First-principles data

formula; symmetry; case; theory; remark; top zone-centre optical mode [cm-1]; expt.
sodium aluminate; I-42d; -; MACE-MPA-0+D3(BJ) (machine-learned potential); without LO-TO splitting; 797; -
In3GaAl2P6; Pmm2; -; r²SCAN; without LO-TO splitting; 424; -
TiW5Sb2; P-4m2; -; MACE-MPA-0 (machine-learned potential); without LO-TO splitting; 219; -
TiO2; Pna21; +1% uniaxial strain along [010]; r²SCAN; without LO-TO splitting; 1009; unstrained TiO2 (rutile, P42/mnm): highest zone-centre phonon = 826 cm⁻¹ (Raman)
CsMg4PAs2; P4/mmm; (100) biaxial strain, ε = -2%; MACE-MPA-0 (machine-learned potential); without LO-TO splitting; 289; -
Si2Ge3C; Imm2; +2.25% shear strain between [010] and [100]; GGA-PBEsol; without LO-TO splitting; 644; -
Ti2W; I4/mmm; -; SevenNet-0 (machine-learned potential); without LO-TO splitting; 253; -
NaMgAgF6; P312; -; SevenNet-l3i5 (machine-learned potential); without LO-TO splitting; 410; -